{"formula": "ZrSnHf2Si2O12", "sg": "C2", "case": "-1% uniaxial strain along [010]", "xc": "LDA", "theoretical energy band gap [eV]": 3.78}
{"formula": "cubic gallium nitride", "lab value": "band gap = 3.3 eV (zincblende, low temperature)", "xc": "r2SCAN", "theoretical energy band gap [eV]": 1.93}
{"formula": "Sn2BiNbO6", "case": "sheet", "xc": "HSE06", "theoretical energy band gap [eV]": 3.75}
{"formula": "Al6MoO12", "sg": "R-3", "case": "+3.38% shear strain between [11-20] and [1-100]", "xc": "PBEsol", "theoretical energy band gap [eV]": 2.41}
{"formula": "Sr2TiMnO6", "sg": "P4/mmm", "case": "-0.8% biaxial strain in the (001) plane", "xc": "PBE", "remark": "not the ground state", "theoretical energy band gap [eV]": 0.00}
{"formula": "Ga3AlO6", "sg": "Cm", "case": "+1% biaxial strain in the (100) plane", "lab value": "Al0.5Ga1.5O3 (alloy, monoclinic beta, C2/m): band gap = 5.15 eV (film, XPS energy loss onset)", "xc": "GW (G0W0 from PBEsol)", "theoretical energy band gap [eV]": 4.32}
{"formula": "Ba2OI2", "sg": "Ibam", "case": "-0.75% biaxial strain in the (001) plane", "xc": "PBE", "theoretical energy band gap [eV]": 3.10}
{"formula": "Al3NP2", "sg": "P3m1", "xc": "HSE06", "theoretical energy band gap [eV]": 0.87}